formula & symmetry & system & method & remark & result & experiment \\
\hline
AlSiP & R3m & - & DFT-LDA & - & calculated minimum direct energy gap 1.793 eV & - \\
S2Se4Sn3 & Cm, no. 8 & under biaxial strain of +1% in the (001) plane & TASK & - & calculated minimum direct energy gap 1.519 eV & - \\
BaCa2Si2Sr & Pmn2_1, no. 31 & - & TPSS & - & calculated minimum direct energy gap 0.317 eV & - \\
Si5C & I-4m2 & +2.25% biaxial strain in the (001) plane, other dimensions held & HSE & doubtful & calculated minimum direct energy gap 0.284 eV & - \\
BeZnGe2Sb4 & I-4 & - & HSE & - & calculated minimum direct energy gap 0.936 eV; directionally averaged hole effective mass (harmonic mean) 0.124 m₀ & - \\
LiScO2 (lithium scandate) & I4_1/amd, no. 141 & same cell size and shape as LiAlO2 & r²SCAN & - & calculated minimum direct energy gap 4.164 eV & - \\
CsIO6Ti & P312, no. 149 & under biaxial strain of -3% in the (0001) plane & PBEsol0 & - & calculated minimum direct energy gap 4.782 eV & - \\
wurtzite zinc telluride & P6_3mc, no. 186 & sheared by +1.8% between the [1-100] and [11-20] axes & DD-r²SCANH & - & calculated minimum direct energy gap 2.422 eV & ZnTe (P63mc): band gap = 2.3 eV (nanostructure, micro-photoluminescence of single nanowires at room temperature) \\
C40 chromium disilicide & - & biaxially strained by -3% in the (0001) plane, cell otherwise fixed & HSE & - & calculated minimum direct energy gap 1.752 eV; E_strain 38.60 meV atom⁻¹; average in-plane normal stress (+ tensile, − compressive) -19.48 GPa & unstrained CrSi2 (P6222): smallest direct gap = 0.67 eV (optical absorption) \\
orthorhombic cesium lead bromide & - & - & r²SCANh+SOC & - & calculated minimum direct energy gap 3.398 eV & - \\
Be2Cd2SSe3 & Cm, no. 8 & same cell size and shape as Be2Zn2Se3S & WC & - & calculated minimum direct energy gap 1.825 eV & - \\
Mg2SSe3Zn2 & P3m1, no. 156 & uniaxially strained by +2% along [11-20] & r²SCAN+D3(BJ)-ATM & - & calculated minimum direct energy gap 2.120 eV & - \\
Al2GaIn3Sb6 & P31m, no. 157 & - & HSE & - & calculated minimum direct energy gap 0.765 eV & - \\
ClH6IO2 & R3m, no. 160 & - & HSE06+D3 & - & calculated minimum direct energy gap 5.654 eV & - \\
Sr2IrH5 & I4mm & +1.2% uniaxial strain along [001] & HSE & - & calculated minimum direct energy gap 1.274 eV; E_strain 0.539 meV atom⁻¹; σ (uniaxial, tension positive) 1.034 GPa & - \\
Au2GaAlSe4 & I-42m & - & B1WC & - & calculated minimum direct energy gap 0.302 eV & - \\
GeMg2P4Sn & I-4, no. 82 & - & HSE & - & calculated minimum direct energy gap 2.287 eV & - \\
CdGaInSe2Te2 & C2, no. 5 & - & HSE & - & calculated minimum direct energy gap 1.768 eV & - \\
SSeSn4Te2 & Pm, no. 6 & - & DFT-LDA & - & calculated minimum direct energy gap 0.721 eV & - \\
BaBr6LaNa & P3, no. 143 & - & MS2 & - & calculated minimum direct energy gap 3.647 eV & - \\
InP (indium phosphide) & - & under biaxial strain of -2.25% in the (110) plane & DFT-LDA & - & calculated minimum direct energy gap 0.397 eV & unstrained InP (zincblende, F-43m): band gap = 1.34 eV (298 K, direct) \\
Al2As5In5P2 & R3m, no. 160 & - & PBEsol0 & - & calculated minimum direct energy gap 1.598 eV & - \\
BaHfLi2O4 & I-42m, no. 121 & same cell size and shape as Li2BaTiO4 & DD-RSH-CAM & - & calculated minimum direct energy gap 7.340 eV & - \\
Br2CaF2Sr & P-1, no. 2 & - & HSE & - & calculated minimum direct energy gap 5.967 eV & - \\